Computed values

intermetallic NbRu3 [#139] by HSE => calculated band gap 0.00 eV [observed: NbRu3 (phase not stated): band gap = 0 eV (a metal, no gap)]
strontium calcium lanthanum oxide SrCaLa4O8 [#38] by M06-SX => calculated band gap 4.43 eV
NaYSSe [#160] by TASK => calculated band gap 3.14 eV
gold monosulfide [#194] by TPSS => calculated band gap 0.00 eV
dichromium boride [#140], pressurized to 1.5 GPa by HSE => calculated band gap 0.00 eV [observed: Cr2B (tetragonal, I4/mcm) at ambient pressure: band gap = 0 eV (metallic, no gap)]
Ge2S3H2 [R-3] by MN12-SX => calculated band gap 3.20 eV
Ge7S2Se2Te3 [#166] by mBEEF => calculated band gap 0.31 eV
calcium zinc silicide CaZnSi [#194], (0001) plane strained biaxially by -2.25%, remaining dimensions unchanged by GGA-PBEsol => calculated band gap 0.00 eV
intermetallic Mn3Cd11 [#12] by DFT-LDA => calculated band gap 0.00 eV
Cu4Pb2SeSTe4 [#8] by HSE => calculated band gap 0.00 eV
tin mercury zinc telluride Sn2HgZn2Te5 [#160] by HSE => calculated band gap 0.29 eV
CsAlCl2Br2 [#160] by HSE06@PBE => calculated band gap 1.80 eV
mercury tin sulfide HgSnS2 [#38], in the unit cell of PbSnS2 by rVV10 => calculated band gap 0.00 eV
Sr2HfSe4 [P21/m] by r2SCANh => calculated band gap 3.08 eV
Zn2Si2P3Sb [#5], in the unit cell of Zn2Si2P3As by DFT-LDA => calculated band gap 0.67 eV
C6H6F8O6 [#15], pressurized to 1 GPa by mTASK => calculated band gap 6.12 eV
intermetallic PtZn7Ni [#42], in the unit cell of PtZn7Ag by HSE => calculated band gap 0.00 eV
Sn2Ge5Te7 [R-3m], +2% uniaxial strain along [0001] by HSE (remark: doubtful: so small a gap may close between the k-points) => calculated band gap 0.07 eV
CsCdCl2Br [#123] by evGW@r2SCAN => calculated band gap 4.01 eV
yttrium indium chloride YInCl6 [#15] by HSE06+D3(BJ) => calculated band gap 5.17 eV
thoreaulite (Ta2SnO6), (010) plane strained biaxially by -4.5%, remaining dimensions unchanged by DD-RSH-CAM => calculated band gap 3.06 eV
barium indium oxide Ba3In2O6 [#139], -1.6% equibiaxial strain in (001) by SCAN0 => calculated band gap 3.23 eV [observed: unstrained Ba3In2O6 (tetragonal, I4/mmm): band gap = 2.8 eV (powder)]
In8AlGaP6Sb4 [#5] by HSE03+SOC => calculated band gap 0.35 eV
scandium indium sulfide ScInS3 [#36] by HSE06+D3(BJ) => calculated band gap 2.69 eV